[HSE06] Hf2N (P42/mnm): density of states within about 0.2 eV of the Fermi level = 0.346 states/eV per atom
[Stillinger-Weber (force field)] Cd5S4Te (I-4): bulk modulus = 57 GPa
[PBEsol+SOC] Pt6Al8Si (R-3): volume = 15.7 Å³/atom
[HSE06] β-CuGaO2, uniaxially strained by -1.6% along [001]: computed smallest direct gap = 1.329 eV, median energy of the optical transitions = 7.081 eV [measured: unstrained CuGaO2 (Pna21): band gap = 1.47 eV (powder, diffuse reflectance absorption edge)]
[r2SCAN] Nb2O9Pb3Ti (P-3m1), at the lattice parameters of Ba3Nb2TiO9: bulk modulus = 158 GPa
[r2SCAN] O3SnZr (Amm2), biaxial ε∥ = -0.5%, (010) plane: electron effective mass = 0.37 m_e
[SevenNet-l3i5 (machine-learned potential)] C2NiO6Pb (R-3m): shear modulus (Hill average) = 17.17 GPa, Young's modulus (Hill average) = 48.20 GPa, elastic constant C11 = 174.0 GPa, elastic constant C12 = 83.17 GPa, elastic constant C13 = 47.56 GPa, elastic constant C33 = 94.56 GPa
[PBEsol+DMFT] Mn2Ge (P63/mmc), -3% uniaxial strain along [0001]: largest lasting moment of a d shell in the paramagnet = 2.495 μB, largest instantaneous moment of a d shell = 2.921 μB
[PBEsol] cubic double perovskite Ba2BiO6Ta: density = 7.988 g/cm³, mean distance to the nearest neighbour = 2.229 Å, lattice constant a = 8.584 Å, shortest distance from Bi to another atom = 2.306 Å
[r2SCAN] F6ZnZr (P-31c): lattice constant a = 5.113 Å, lattice constant c = 9.635 Å, density = 4.119 g/cm³, mean distance to the nearest neighbour = 2.021 Å
[HSEsol] Co4Cu3Ru (Cm), at the lattice parameters of Rh3Co4Ru: magnetic moment = 1.16 μB/atom
[r2SCAN] BiIn2SbZr12 (Fm-3): formation energy = -0.34 eV/atom
[LAK] Cs2O2Pd (Immm): electron effective mass = 1.27 m_e
[r2SCAN] Co2Cr2Nb3V (Cmmm): density = 8.365 g/cm³, mean distance to the nearest neighbour = 2.538 Å, lattice constant a = 6.155 Å, lattice constant b = 11.77 Å, lattice constant c = 6.043 Å
[vdW-DF-cx] CaIrPb2 (Cmcm), biaxial ε∥ = +1%, (001) plane: density of states within about 0.2 eV of the Fermi level = 0.518 states/eV per atom
[PBEsol] Au2InS4Tl (P2221): density = 7.244 g/cm³, mean distance to the nearest neighbour = 2.391 Å, lattice constant a = 5.774 Å, lattice constant b = 11.77 Å, lattice constant c = 5.679 Å, mean distance from the Tl site to its 4 nearest neighbours = 2.596 Å
[HSE12s] OsRu3Se4Te4 (C2/m): computed band gap = 0.54 eV
[r2SCAN] AlCuOTe (P4/nmm): volume = 15.5 Å³/atom
[SevenNet-l3i5 (machine-learned potential)] Ni5Ta (F-43m): longitudinal speed of sound in a polycrystal = 5.024 km/s, transverse speed of sound in a polycrystal = 2.317 km/s, elastic Debye temperature = 340.9 K
[evGW@r2SCAN] Ge2H2S3 (R-3): computed band gap = 5.19 eV
[PBEsol] TiHfMn4 (P-3m1): density of states within about 0.4 eV of the Fermi level = 1.314 states/eV per atom
[AM05+SOC] NbCo2Ir (Fm-3m): magnetic moment = 0.49 μB/atom
[r2SCAN] IrRu5 (Cmmm), biaxial ε∥ = -1%, (001) plane: computed band gap = 0.00 eV
[G0W0+BSE] C7H3F2As (P21/m): binding energy of the lowest direct exciton = 1.641 eV, energy of the lowest bright exciton = 3.384 eV, refractive index at 589 nm with excitons = 1.885